Computed values

crystal & space group & case & observed & theory & volume [Å³ per atom] \\
\hline
Ca2Al7GaO14 & P1, No. 1 & - & - & r2SCAN & 12.6 \\
inverse perovskite Ca3SnO & - & -0.75% biaxial strain parallel to (111) & unstrained Ca3SnO (Pm-3m): volume = 22.59 Å³/atom (diffraction) & vdW-DF2 & 23.2 \\
HgGa4Sb4Te & R3m, No. 160 & -1% [11-20] uniaxial strain & - & PBEsol & 29.5 \\
Zr2ZnC & R-3m, No. 166 & - & - & r2SCAN & 16.7 \\
zincblende zinc(II) selenide & - & +1% biaxial strain parallel to (110) & unstrained ZnSe (F-43m): volume = 22.76 Å³/atom (diffraction) & LDA & 21.7 \\
NbWAu8 & Cmmm, No. 65 & - & - & HSE03 & 17.2 \\
MgAgPdAu & Pmmm & - & - & PET-OMAD-S (machine-learned potential) & 16.0 \\
Sc2S3 (scandium sesquisulfide) & Pnma, No. 62 & - & - & r2SCAN & 18.6 \\
Ta3Nb3As3Sb2P & C2, No. 5 & - & - & r²SCAN+SOC & 18.5 \\
MgCu2Zn3 & Cmmm, No. 65 & - & - & HSEsol & 14.8 \\
ZrNbV2N4 & Pmm2 & - & - & PET-OMat-S (machine-learned potential) & 10.0 \\
Sc2In2AlN5 & R-3m, No. 166 & at a pressure of 4.5 GPa & - & PBEsol & 10.9 \\
Al3B2P5 & Imm2, No. 44 & - & - & SevenNet-0 (machine-learned potential) & 16.8 \\
PbSnSSe & R3m, No. 160 & at a pressure of 1.5 GPa & - & PET-OMAD-S (machine-learned potential) & 25.3 \\
NaAgGa2Te4 & I-4, No. 82 & - & - & r2SCAN & 32.4 \\
CaZn2Al2 & P4/nmm & - & - & HSE06 & 19.7 \\